Computed values

Experimentally, Ca2MgSi2O7 (P-421m) has an optical gap of 7.0 eV (roughly, between 10 K and room temperature, from the excitation spectra of Eu²⁺). Ca2MgSi2O7 (space group P-421m) was studied in B3LYP, where its calculated electronic band gap equals 6.57 eV. Within r2SCAN+D4, spessartine garnet Mn3Al2Si3O12 is found to have a spin moment per Mn atom of 4.32 μB.